Crystal, Space group, Theory, Remark, Highest phonon wavenumber at q = 0 (without LO–TO splitting) [1/cm], measured
Y₂Se₃ (yttrium sesquiselenide), Fddd, r2SCAN+rVV10, without LO-TO splitting, 232, -
delafossite CeKS₂, -, r2SCAN+rVV10, without LO-TO splitting, 250, -
Mg₄SrBa₃F₁₆, Cm, r2SCAN, without LO-TO splitting, 547, -
orthorhombic sodium manganese dioxide, -, r2SCAN+U, without LO-TO splitting, 631, -
wurtzite-stannite MnCu₂SiSe₄, -, r2SCAN, without LO-TO splitting, 409, -
antiperovskite Sc3AlC, Pm-3m, r2SCAN, without LO-TO splitting, 469, -
BiYBa₂O₆, Pn3̄, r2SCAN, has imaginary modes; without LO-TO splitting, 706, -
Ag₃VO₄ (silver orthovanadate), I4̄2m, r2SCAN, has imaginary modes; without LO-TO splitting, 795, "Ag3VO4 (C2/c): highest zone-centre phonon 822 cm⁻¹ (powder, 295 K, Raman spectroscopy)"
Sr₃SeS₂, P3̄m1, r2SCAN+rVV10, without LO-TO splitting, 262, -
Ru₂SrO₈, R3̄, r2SCAN, without LO-TO splitting, 921, -
PtNa₂C₂, P3̄m1, r2SCAN, without LO-TO splitting, 1862, "highest zone-centre phonon 1845 cm⁻¹ (powder, Raman)"
Ca2BeGe2O7, P-421m, r2SCAN, without LO-TO splitting, 885, -